Calculated properties

orthorhombic Al2 B2 Cr1 Mo1 [Amm2]
functional: r²SCAN
average volume per atom: 10.9 Å^3/atom

tetragonal B2 C2 Ca1 [I4/mcm]
functional: r²SCAN
average volume per atom: 10.6 Å^3/atom

Ni3B [Pnma]
functional: r²SCAN
average volume per atom: 9.1 Å^3/atom
experiment: volume = 9.48 Å³/atom (293 K, diffraction)

orthorhombic β-LiAlO2
functional: r²SCAN
average volume per atom: 10.1 Å^3/atom
experiment: LiAlO2 (P41212): volume = 10.52 Å³/atom (diffraction)

hexagonal delafossite CuScO2
functional: r²SCAN
average volume per atom: 12.7 Å^3/atom
experiment: volume = 12.78 Å³/atom (11 K, diffraction)

orthorhombic Hg4 S3 Te1 [Pmn2_1]
functional: r²SCAN+rVV10
average volume per atom: 27.7 Å^3/atom

monoclinic Co1 In2 La6 [C2/m]
functional: r²SCAN
average volume per atom: 31.8 Å^3/atom

monoclinic B2 Li2 Se5 [C2/c]
functional: r²SCAN
average volume per atom: 18.6 Å^3/atom
experiment: volume = 18.25 Å³/atom (diffraction)

Y2MoO6 [P42/mnm]
functional: r²SCAN
average volume per atom: 13.5 Å^3/atom
experiment: Y2MoO6 (C2/c): volume = 12.70 Å³/atom (diffraction)

monoclinic Ca2 Fe1 N2 [C2/m]
functional: r²SCAN
average volume per atom: 15.6 Å^3/atom

Li6O(AsO4)Br [F-43m]
functional: r²SCAN
average volume per atom: 11.5 Å^3/atom

orthorhombic Se1 Si2 [Imma]
functional: r²SCAN
average volume per atom: 25.1 Å^3/atom